| crystal | space group | case | measured | theory | remark | result |
|---|---|---|---|---|---|---|
| intermetallic Ti2RuAl | P4/mmm | - | - | PBE+SOC | - | N(E) within ~0.2 eV of E_F 0.964 states/eV per atom; average band velocity magnitude at E_F 2.228 10⁵ m/s |
| ZrTi2HfN4 (zirconium titanium hafnium nitride) | P4mm | in the ZrTi2NbN4 lattice | - | GGA-PBE | - | N(E) within ~0.2 eV of E_F 0.386 states/eV per atom |
| B3N2P | I-4m2 | (100) biaxial strain, ε = -2% | - | GGA-PBEsol | - | Voigt–Reuss–Hill shear modulus 266.8 GPa; Young's modulus E in the Hill approximation 621.8 GPa; total energy per atom referenced to zero strain 13.93 meV atom⁻¹; mean in-plane normal stress in the tension-positive convention -15.08 GPa; Poisson's ratio (Hill) 0.165 |
| D022 HfAl3 | - | - | - | GGA-PBE | - | cell volume per atom 17.3 Å³ per atom |
| RbLaO2 (rubidium lanthanum oxide) | R-3m | at 2.5 GPa | RbLaO2 (R-3m) at ambient pressure: volume 19.82 Å³/atom (diffraction) | GGA-PBEsol | - | cell volume per atom 18.7 Å³ per atom |
| intermetallic KNa | Pm-3m | - | - | GGA-PBE | - | shear sound speed (polycrystalline) 1.466 km s⁻¹; Debye temperature from elastic constants 129.4 K |
| MgZnO2 (magnesium zinc oxide) | P4/mmm | (110) biaxial strain, ε = +2.4% | - | rigid-ion Morse (force field) | - | total energy per atom referenced to zero strain 9.951 meV atom⁻¹; mean in-plane normal stress in the tension-positive convention 6.696 GPa |
| Ti2CO | R-3m | - | - | GGA-PBEsol | - | elastic stiffness coefficient c13 146.1 GPa; elastic stiffness coefficient c33 413.1 GPa; elastic stiffness coefficient c44 152.1 GPa; directionally averaged bare plasma frequency 5.906 eV; basal-plane Drude plasma energy ħω_p 6.749 eV; c-axis Drude plasma frequency 3.682 eV |
| B2 MgAg | Pm-3m | - | volume 17.64 Å³/atom (diffraction) | WC | - | cell volume per atom 17.9 Å³ per atom |
| LiBGeS4 | I-4 | - | - | PET-OMat-S+D3(BJ) (machine-learned potential) | - | softest optical mode frequency at q = 0 (negative if unstable) 116.2 cm^-1; average κ_L at 300 K 7.731 W/(m K); lattice contribution to the thermal conductivity normal to the c axis at 300 K 7.381 W/(m K); lattice contribution to the c-axis thermal conductivity at 300 K 8.432 W/(m K); isotopically pure lattice thermal conductivity κ_pure at 300 K, averaged over x, y and z 7.873 W/(m K) |
| cubic Ag2O | Pn-3m | - | highest zone-centre phonon 540 cm⁻¹ (powder, 300 K, far-infrared absorption) | GGA-PBEsol | without LO-TO splitting | top zone-centre optical mode 566 cm^-1 |
| LiAlSi | F-43m | +2% biaxial strain in the (110) plane | - | PBEsol+D3(BJ) | without LO-TO splitting | top zone-centre optical mode 383 cm^-1 |
| intermetallic Ag3Pt | Pm-3m | - | - | GGA-PBEsol | doubtful | Voigt–Reuss–Hill shear modulus 43.35 GPa; Poisson's ratio (Hill) 0.370; speed of sound (longitudinal, polycrystalline) 3.970 km s⁻¹; shear sound speed (polycrystalline) 1.801 km s⁻¹; Debye temperature from elastic constants 239.3 K |
| AlB2-type NbB2 | - | - | formation enthalpy -198 kJ/mol (298 K, calorimetry) | PET-OMAD-S (machine-learned potential) | - | enthalpy of formation -0.78 eV/atom |
| YScN2 (yttrium scandium nitride) | P4/mmm | - | - | GGA-PBEsol | - | density 5.232 g/cm^3; mean nearest-neighbour distance 2.338 Å; avg. distance from Sc to its 6 NNs 2.342 Å; avg. distance from Y to its 6 NNs 2.342 Å |
| SrPd2P2 (strontium palladium phosphide) | I4/mmm | - | - | PET-OMAD-S (machine-learned potential) | - | incompressibility 113 GPa |
| rhombohedral Al4C3 | R-3m | +0.8% strain applied along the [0001] axis | - | DFT-LDA | - | total energy per atom referenced to zero strain 0.786 meV atom⁻¹; longitudinal stress in uniaxial tension (+) or compression (−) 2.924 GPa |
| HfNi2Si2 (hafnium nickel silicide) | Fmmm | - | - | PET-OMAD-S (machine-learned potential) | - | Voigt–Reuss–Hill shear modulus 68.75 GPa; Young's modulus E in the Hill approximation 182.4 GPa; frequency of the highest optical mode at Γ in the computed cell 523.2 cm^-1; Poisson's ratio (Hill) 0.327; speed of sound (longitudinal, polycrystalline) 5.504 km s⁻¹; shear sound speed (polycrystalline) 2.792 km s⁻¹ |
| cubic ZrAl3 | - | - | - | optB88-vdW | - | N(E) within ~0.2 eV of E_F 0.459 states/eV per atom; average band velocity magnitude at E_F 6.955 10⁵ m/s |
| L11 NiCu | - | - | - | GGA-PBEsol | - | average band velocity magnitude at E_F 3.476 10⁵ m/s; directionally averaged bare plasma frequency 5.471 eV; basal-plane Drude plasma energy ħω_p 5.877 eV; direction-averaged resistivity scaling figure of merit (ρ_0λ) 6.826 10⁻¹⁶ Ω m²; bulk resistivity × MFP, basal plane 5.739 10⁻¹⁶ Ω m²; c-axis resistivity–mean free path product 10.98 10⁻¹⁶ Ω m² |
| Cs2AgSbCl6 double perovskite | Fm-3m | at 2 GPa | Cs2AgSbCl6 (Fm-3m) at ambient pressure: volume 30.32 Å³/atom (213 K, diffraction) | r²SCAN | - | cell volume per atom 28.9 Å³ per atom |
| YPb3S4 (yttrium lead sulfide) | Pm-3m | - | - | DFT-LDA | doubtful | N(E) within ~0.4 eV of E_F 0.385 states/eV per atom |
| GaAl3N4 (gallium aluminum nitride) | I-42m | (100) biaxial strain, ε = -4.5% | - | GGA-PBE | doubtful | CBM effective mass 0.39 mₑ |
| PtCu3 | Pm-3m | at 12 GPa | - | MEAM (force field) | - | cell volume per atom 11.9 Å³ per atom |